{"compound": "HfCuIn", "space_group": "P-62m, hexagonal", "system": "(0001) in-plane biaxial strain of +1%", "method": "r2SCAN-L", "atomic volume [A^3/atom]": 18}
{"compound": "Mn2B", "space_group": "I4/mcm", "system": "at 8 GPa", "method": "PBEsol", "atomic volume [A^3/atom]": 8, "experiment": "Mn2B (I4/mcm) at ambient pressure: volume = 9.29 Å³/atom (diffraction)"}
{"compound": "ZrNbW4Cr2N4", "space_group": "I4mm, tetragonal", "system": "under uniaxial strain of -2.4% in the [001] direction", "method": "PBEsol", "atomic volume [A^3/atom]": 11}
{"compound": "Au2In2SnSb", "space_group": "R3m, rhombohedral", "method": "MACE-MPA-0 (machine-learned potential)", "atomic volume [A^3/atom]": 26}
{"compound": "KTlBiH", "space_group": "P3m1", "method": "vdW-DF2", "atomic volume [A^3/atom]": 34}
{"compound": "SrCuMnGe2", "space_group": "I-4m2, tetragonal", "system": "under uniaxial strain of +2% in the [001] direction", "method": "HSEsol", "remark": "doubtful", "atomic volume [A^3/atom]": 19}
{"compound": "Ta2WMo6", "space_group": "C2/m, monoclinic", "method": "r2SCAN", "atomic volume [A^3/atom]": 16}
{"compound": "VPd5", "space_group": "Cmmm, orthorhombic", "system": "(100) in-plane biaxial strain of -0.8%", "method": "r2SCAN", "atomic volume [A^3/atom]": 15}
{"compound": "BaPdS3", "space_group": "P63/mmc, hexagonal", "method": "r2SCAN", "atomic volume [A^3/atom]": 23}
{"compound": "Mn2CoIn", "space_group": "F-43m, cubic", "method": "PET-OMat-S (machine-learned potential)", "atomic volume [A^3/atom]": 14}
{"compound": "SnAu2H8", "space_group": "P-1, triclinic", "system": "under uniaxial strain of +1.6% in the [100] direction", "method": "rev-vdW-DF2", "atomic volume [A^3/atom]": 12}
{"compound": "BaPtO3 (barium platinate)", "space_group": "P63/mmc, hexagonal", "method": "OFR2", "atomic volume [A^3/atom]": 15}